Sr2LaNbO6 [Fm-3m, #225]; PBEsol; V/N 16 A^3/atom
Be4SeTe3 [P-4m2, #115], at 6 GPa; PBEsol; V/N 19 A^3/atom
Al2BiSbTe4 [P2/m, #10]; HSE06; V/N 28 A^3/atom
HgTlGaSnBr4 [Cm, #8]; r2SCAN; V/N 32 A^3/atom
Co2PdSn4 [R-3m]; LDA; V/N 18 A^3/atom
ScZrZn [P4/nmm, #129]; LDA; V/N 19 A^3/atom
VSnO2 [R-3m, #166]; HSE06; V/N 14 A^3/atom
Sb2O2S [C2/c, #15]; r2SCAN; V/N 20 A^3/atom
AgCdGaTe3 [P1, #1]; r2SCAN+D4; V/N 32 A^3/atom
CuAu-I-type MnPd, +3% uniaxial strain along [001]; rSCAN; V/N 15 A^3/atom [observed: unstrained MnPd (P4/mmm): volume = 14.84 Å³/atom (diffraction)]
SrAg5 [F-43m, #216], at 2 GPa; r2SCAN; V/N 20 A^3/atom [observed: SrAg5 (P6/mmm) at ambient pressure: volume = 21.47 Å³/atom (diffraction)]
zinc-blende GaAs [F-43m], +1% biaxial strain in the (110) plane; GFN1-xTB (tight binding); V/N 24 A^3/atom [observed: unstrained GaAs (F-43m): volume = 22.59 Å³/atom (diffraction)]
Ca2Mn4N2AsP [Amm2]; PBEsol (remark: not the ground state); V/N 13 A^3/atom
ZrSiCSn [P3m1]; PBEsol; V/N 19 A^3/atom
FeB-type TiSi, -0.5% biaxial strain in the (001) plane; LAK; V/N 15 A^3/atom
Al2B3N5 [I-4m2], at 8 GPa; r2SCAN; V/N 7 A^3/atom